Calculated properties

* orthorhombic Ga2AlN3 in Cmc2_1, no. 36: MACE-MPA-0 (machine-learned potential) bulk modulus 163 GPa
* cubic WFe3 in Fm-3m, no. 225: EAM (force field) bulk modulus 247 GPa
* tetragonal Al4AsP3O16 in I-4, no. 82: MACE-MPA-0 (machine-learned potential) bulk modulus 23 GPa
* orthorhombic Rh3Ni2Y in Cmmm, no. 65: SevenNet-l3i5 (machine-learned potential) bulk modulus 173 GPa
* cubic NbTa3 in Fm-3m, no. 225: r²SCAN bulk modulus 198 GPa
* hexagonal ZrHf5 in P-6m2, no. 187: PET-MAD-S 1.6 (machine-learned potential) bulk modulus 82 GPa
* InGa2Sb3 in Imm2: GGA-PBE bulk modulus 42 GPa
* hexagonal Nb3Ga3N8 in P-6, no. 174: SevenNet-l3i5 (machine-learned potential) bulk modulus 131 GPa
* rhombohedral Pt3Ca2O8 in R-3m, no. 166: SevenNet-0 (machine-learned potential) bulk modulus 123 GPa
* NaCl: TPSS bulk modulus 21 GPa; vs measured: bulk modulus 24 GPa (rock salt)
* L12 Au3Ag in Pm-3m, no. 221: PET-OMat-S (machine-learned potential) bulk modulus 122 GPa
* trigonal Sn2Zr2S7Se in P3m1, no. 156: PET-OMat-S+D3(BJ) (machine-learned potential) bulk modulus 38 GPa
* orthorhombic ZnHgCdS3 in Imm2, no. 44: LDA bulk modulus 73 GPa
* monoclinic In4AgCu3S8 in C2, no. 5: SevenNet-0+D3(BJ) (machine-learned potential) bulk modulus 62 GPa
* A15 Nb3Sb: SevenNet-0 (machine-learned potential) bulk modulus 184 GPa
* rhombohedral In2SeS in R3m, no. 160: PBE+D3(BJ) bulk modulus 29 GPa
* cubic perovskite SnCaO3: rigid-ion Morse (force field) bulk modulus 159 GPa; vs measured: SnCaO3 (Pnma): bulk modulus 167.2 GPa (powder, ultrasonic interferometry)
* monoclinic Au2K6Si3Ge5 in Pm, no. 6: PET-MAD-S 1.6 (machine-learned potential) bulk modulus 22 GPa
* monoclinic AlSc3Y2N6 in Cm, no. 8: PET-OMat-S (machine-learned potential) bulk modulus 166 GPa
* tetragonal Pb2Sr3Ba3O2 in P-4m2, no. 115: SevenNet-l3i5 (machine-learned potential) bulk modulus 35 GPa
* orthorhombic NbAlO4 in Pbcn, no. 60: r2SCAN+rVV10 bulk modulus 256 GPa
* monoclinic LuY3O6 in Cm, no. 8: GGA-PBEsol bulk modulus 153 GPa
* orthorhombic TiZnO3 in Pna2_1, no. 33: r²SCAN bulk modulus 177 GPa
* tetragonal Bi2Pt in I4/mmm, no. 139: MACE-MPA-0 (machine-learned potential) bulk modulus 42 GPa